{"compound": "antifluorite K2S", "method": "PBEsol", "theoretical energy gap [eV]": 2.51}
{"compound": "rhombohedral CsCd4P3", "space_group": "R-3m", "method": "r²SCAN", "theoretical energy gap [eV]": 0.32}
{"compound": "trigonal HgZnSeTe(11-20)", "space_group": "P3m1", "system": "t_film = 12.9 Å", "method": "r²SCAN", "theoretical energy gap [eV]": 0.98}
{"compound": "ScInN2", "system": "(110) thin film, roughly 9 Å in thickness, corresponding to a {100} face of the cubic parent", "method": "r²SCAN", "theoretical energy gap [eV]": 0.43}
{"compound": "LiSi2N3", "space_group": "Cmc21", "system": "(110) surface, 9.2 Å film", "method": "HSE06@PBE", "theoretical energy gap [eV]": 4.94, "measured": "bulk LiSi2N3 (Cmc21): band gap = 6.4 eV (powder)"}
{"compound": "monoclinic Ge2SeS", "space_group": "Pm", "method": "GLLB-SC", "theoretical energy gap [eV]": 0.48, "measured": "Ge2SeS (alloy, Pnma): band gap = 1.38 eV (polarised absorption and photoreflectance)"}
{"compound": "trigonal CaAl2Si2", "space_group": "P-3m1", "method": "r²SCAN", "theoretical energy gap [eV]": 0.00, "measured": "band gap = 0 eV (CaAl2Si2 type, a metal, no gap)"}
{"compound": "AlTaO4", "space_group": "Cmmm", "method": "PBEsol", "theoretical energy gap [eV]": 1.81}
{"compound": "RuO2", "space_group": "Pa-3", "system": "(110) surface, 5.1 Å film", "method": "r²SCAN", "theoretical energy gap [eV]": 0.00, "measured": "bulk RuO2 (P42/mnm): band gap = 0 eV (a metal, no gap)"}
{"compound": "monoclinic CdMnCl4", "space_group": "P2/m", "system": "2D sheet, thickness 1 layer", "method": "HSE06", "theoretical energy gap [eV]": 4.59}
{"compound": "monoclinic Cd2Hg3Se2Te3(010)", "space_group": "Cm", "system": "t_film = 4.6 Å", "method": "PBE+D4", "theoretical energy gap [eV]": 1.75}
{"compound": "K2AgInCl6", "space_group": "Fm-3m", "method": "r²SCAN+D3(BJ)", "theoretical energy gap [eV]": 1.41}
{"compound": "ilmenite-type MgSnO3(0001)", "space_group": "R-3", "system": "t_film = 18.6 Å", "method": "r²SCAN", "theoretical energy gap [eV]": 3.75, "measured": "MgSnO3 (phase not stated): optical gap = 3.38 eV (film, direct allowed, spray-deposited from 1:1 Mg:Sn solution, annealed at 500 C, Tauc plot)"}
{"compound": "tetragonal ScCdGaC2", "space_group": "P-4m2", "method": "PBEsol", "theoretical energy gap [eV]": 0.34}
{"compound": "hexagonal Hf3As2S3", "space_group": "P-62m", "method": "optB88-vdW", "theoretical energy gap [eV]": 0.00}
{"compound": "Rb2SbCl6", "system": "(111) thin film, ca. 12 Å thick, outermost rubidium exchanged for cesium", "method": "WC", "theoretical energy gap [eV]": 0.00}
{"compound": "monoclinic YGaAlN3(100)", "space_group": "P21", "system": "t_film = 15.3 Å", "method": "HSE06@PBE", "theoretical energy gap [eV]": 3.05}
{"compound": "orthorhombic CdHg4S5", "space_group": "F222", "method": "HSE06", "theoretical energy gap [eV]": 0.63}
{"compound": "orthorhombic Ag3PS4", "space_group": "Pmn21", "method": "HSE06@PBE", "theoretical energy gap [eV]": 2.24, "measured": "optical gap = 2.43 eV (at room temperature, by diffuse reflectance)"}
{"compound": "Be2YN2Br", "space_group": "P-6m2", "system": "(11-20) surface, 9.4 Å film", "method": "r²SCAN", "remark": "doubtful: the cells may differ in a second way, such as a distortion that only some of them made, so their differences needn't come from the stated change", "theoretical energy gap [eV]": 1.46}
{"compound": "zinc-blende SnSi", "method": "GW (G0W0@PBE)", "theoretical energy gap [eV]": 0.82}
{"compound": "rhombohedral InGaSeTe", "space_group": "R3m", "system": "2D sheet, thickness 1 layer", "method": "PBE+D3(BJ)", "theoretical energy gap [eV]": 0.48}
{"compound": "Li2BrCl", "space_group": "P4/mmm", "method": "LDA", "theoretical energy gap [eV]": 5.67}
{"compound": "monoclinic In2GaAlAs3P(010)", "space_group": "Cm", "system": "t_film = 10.3 Å", "method": "r²SCAN+D3(BJ)", "theoretical energy gap [eV]": 1.17}